Simulation summary

r²SCAN predicts that TaSiC$_{2}$ [P3m1, No. 156] (+3% biaxial strain in the (0001) plane) has a calculated bandgap energy of 0.0 eV.

GGA-PBEsol predicts that YGaN2 [I41/amd] has a calculated bandgap energy of 1.5 eV.

r²SCANh predicts that ScSi2TaO8 [I-4m2] (+1.5% biaxial strain in the (110) plane, other dimensions held) has a calculated bandgap energy of 4.9 eV.

DFT-LDA predicts that Pb$_{2}$CGe [Cm, No. 8] (-3% biaxial strain in the (100) plane, other dimensions held) has a calculated bandgap energy of 0.0 eV.

HSE06@PBE gives W2SeTe3 [P3m1] a calculated bandgap energy of 1.2 eV.

GGA-PBEsol predicts that Heusler Ni$_{2}$MgSn has a calculated bandgap energy of 0.0 eV.

Measurements on Ga0.5In0.5Sb (alloy, F-43m) find a band gap of 0.34 eV. r²SCAN gives CuAu-ordered InGaSb2 [P-4m2] (remark: doubtful: the gap is so narrow that the bands may be crossed or inverted) a calculated bandgap energy of 0.1 eV.

GGA-PBEsol gives Ge3Si5 [Pmm2] (+1.5% biaxial strain in the (001) plane) a calculated bandgap energy of 0.2 eV.

GGA-PBEsol gives TiTaGe$_{4}$ [F222, No. 22] a calculated bandgap energy of 0.0 eV.

PBE+D3(BJ) predicts that I-AuBr [I4$_{1}$/amd, No. 141] (+2% biaxial strain in the (110) plane) has a calculated bandgap energy of 1.8 eV.

GGA-PBEsol predicts that CaZnO$_{2}$ [C2/m, No. 12] has a calculated bandgap energy of 2.4 eV.

r²SCAN predicts that Ni$_{3}$In$_{2}$Sb$_{2}$ [Cm, No. 8] (-1.5% biaxial strain in the (010) plane) has a calculated bandgap energy of 0.0 eV.

revPBE predicts that Sc$_{2}$BiAlO$_{6}$ [R3, No. 146] (+2% uniaxial strain along [0001], other dimensions held) has a calculated bandgap energy of 2.7 eV.

In experiments on LiZnAs (F-43m), the band gap is 1.51 eV (300 K, optical absorption edge). B3PW91 predicts that half-Heusler LiZnAs [F-43m] has a calculated bandgap energy of 1.6 eV.

GGA-PBEsol gives PtTl$_{4}$ [Im$\bar{3}$m, No. 229] (at 4 GPa) a calculated bandgap energy of 0.0 eV.

HSE06@PBE predicts that SrPbCl4 [R-3m] (+1.5% uniaxial strain along [11-20]) has a calculated bandgap energy of 5.3 eV.

GGA-PBEsol gives Ti3VO8 [C222] (-2% uniaxial strain along [100]) a calculated bandgap energy of 0.0 eV.

PBE+D3(BJ) predicts that Mo4SSe7 [P3m1] has a calculated bandgap energy of 0.6 eV.

In experiments on unstrained SnS1.25Se0.75 (alloy, P-3m1), the optical gap is 1.71 eV (300 K, piezoreflectance). DFT-LDA predicts that ordered SnS$_{1.25}$Se$_{0.75}$ [P3m1, No. 156] (-1.5% biaxial strain in the (0001) plane) (remark: doubtful: the gap is so narrow that the bands may be crossed or inverted) has a calculated bandgap energy of 0.1 eV.

PBE+D3(BJ) predicts that MoSeTe [P6$_{3}$mc, No. 186] has a calculated bandgap energy of 0.6 eV.

Experimentally, GaN (P63mc) has a band gap of 3.4 eV (wurtzite, at Γ). HSE06@PBE predicts that GaN has a calculated bandgap energy of 2.9 eV.

GW (G₀W₀@PBEsol) predicts that Na$_{3}$OCl [Pm$\bar{3}$m, No. 221] (+2% biaxial strain in the (001) plane) has a calculated bandgap energy of 4.2 eV.

HSE predicts that ordered Sc$_{0.75}$Ga$_{0.25}$N [P4/mmm, No. 123] (on the lattice of Sc3InN4) has a calculated bandgap energy of 1.4 eV.

GW (G₀W₀@PBE) predicts that ScGaAl$_{2}$N$_{4}$ [Pm, No. 6] has a calculated bandgap energy of 4.2 eV.